Calculated properties

Compound; Space group; System; experiment; Functional; V/N [Å³/atom]
rhombohedral GeRhF₆; R3̄; -; -; SevenNet-l3i5 (machine-learned potential); 12.7
Ba4Mg3Zn; P4/mmm; -; -; r²SCAN+SOC; 39.7
orthorhombic CsMg₃ZnBiAs₂; Pmm2; -; -; DFT (PBEsol); 27.6
cubic Pt₇Al; Fm3̄m; -; -; r²SCAN+SOC; 15.0
rhombohedral PdCu; R3̄m; under 3 GPa pressure; PdCu (Pm-3m) at ambient pressure: volume 13.34 Å³/atom (diffraction); MEAM (force field); 12.8
FeB-type titanium monosilicide; Pnma; -; -; PET-OMAD-S (machine-learned potential); 14.5
trigonal YAl₃B₂N₆; P3m1; under 10 GPa pressure; -; PET-OMat-S (machine-learned potential); 9.7
Na4Ba2SrCaBi4; C2/m; -; -; DFT (r2SCAN); 34.1
orthorhombic Rh₅Co; Cmmm; -; -; SevenNet-0 (machine-learned potential); 13.7
HfTiSnS6; R-3; +2.25% uniaxial strain along [11-20]; -; rev-vdW-DF2; 21.8
beta-quartz silicon(IV) oxide; -; [0001] axis strained uniaxially by +2.4%; unstrained SiO2 (P6222): volume 13.23 Å³/atom (diffraction); hybrid DFT (HSE06); 13.7
hexagonal SrHOCl; P6₃mc; -; -; optB88-vdW; 18.5
trigonal Hf₂NbTe₆; P3̄1m; P3̄1m chemical order, 67% hetero-pairs; -; rev-vdW-DF2; 28.3
cubic Ta₃Ru; Pm3̄n; -; -; DFT (PBEsol); 16.7
monoclinic Ca₂LaInS₄; P2/m; biaxially strained by +2.4% in the (001) plane; -; rev-vdW-DF2; 25.7
LaY4AlO9; Cm; -; -; DFT (r2SCAN); 13.8
CrCo2Ge; P4/mmm; at 4 GPa; -; DFT (r2SCAN); 11.4
In2Si2O7; C2/m; -1.5% biaxial strain in the (010) plane; unstrained In2Si2O7 (C2/m): volume 11.89 Å³/atom (300 K, diffraction); DFT (PBEsol); 11.9
trigonal Pb₃Mg₅S₈; P3m1; -; -; DFT (PBEsol); 26.3
hexagonal V₆NiBi₂; P6̄2m; -; -; DFT (LDA); 15.4
Rh3PtCu; R3m; at 2.5 GPa; -; CHGNet 0.3.0 (machine-learned potential); 14.0
tetragonal magnesium indium selenide; I4̄; -; -; HSE06+D3; 28.3
orthorhombic Fe₃CoPt₂Ni₂; Pmmm; [100] axis strained uniaxially by -1.5%; -; MACE-MPA-0 (machine-learned potential); 12.7
trigonal Mo₃Se₄Te₂; P3m1; under 3 GPa pressure; -; rev-vdW-DF2; 21.5